Calculated properties

## LiBaInSb2 in I-4m2
DFT (r2SCAN) results
calculated smallest direct gap: 0.426 eV

## Sr2V2O7 in C2/m
hybrid DFT (HSE06) results
calculated smallest direct gap: 5.083 eV
lab value: Sr2V2O7 (P-1): band gap = 2.97 eV (powder, UV-visible absorption edge)

## ordered Cd₀.₂₅Hg₀.₂₅Zn₀.₅Se in P-42m
hybrid DFT (HSE06) results
calculated smallest direct gap: 1.286 eV

## Au2Ga2Se3S in Pm
HLE17 results
calculated smallest direct gap: 2.097 eV

## GeBi₄Te₇ in P-3m1, +3% shear strain between [1-100] and [0001]
DFT (LDA) results
calculated smallest direct gap: 0.453 eV
lab value: unstrained GeBi4Te7 (layered, alternating Bi2Te3 quintuple and GeBi2Te4 septuple layers, PbBi4Te7 type, P-3m1): band gap = 0.17 eV (single crystal, 23 K, ARPES)

## SbOBr in P4/nmm
vdW-DF-cx results
calculated smallest direct gap: 1.734 eV

## TeSe₂ in R-3m, +1% biaxial strain in the (0001) plane
HSE06+D3(BJ) results
calculated smallest direct gap: 0.339 eV

## Zr₂N₂Se in P6₃/mmc, at 12 GPa
HISS results
calculated smallest direct gap: 3.034 eV

## InAl₂As₃ in Pmn2₁
PBEsol0 results
calculated smallest direct gap: 2.178 eV

## Ga₂SSe₂ in Imm2
hybrid DFT (HSE06) results
calculated smallest direct gap: 2.483 eV

## Ba₂TlSbO₆ in I4/m, at 12 GPa
TASK results
calculated smallest direct gap: 1.887 eV

## ordered Sn₀.₂Si₀.₈C in I-4
GFN1-xTB (tight binding) results
calculated smallest direct gap: 2.383 eV

## CdPb₃Se₂STe in Cm
HSE12 results
calculated smallest direct gap: 2.205 eV

## Ba₂CuO₂F in R-3m
DFT (LDA) results
calculated smallest direct gap: 2.205 eV

## HRhS₂ in Pmn2₁, +1% biaxial strain in the (010) plane
HSE06+D3 results
calculated smallest direct gap: 1.710 eV
energy relative to the unstrained structure: 1.859 meV per atom
half-trace of the in-plane stress tensor (compression negative): 1.920 GPa

## SiSSe in Cc
hybrid DFT (HSE06) results
calculated smallest direct gap: 3.898 eV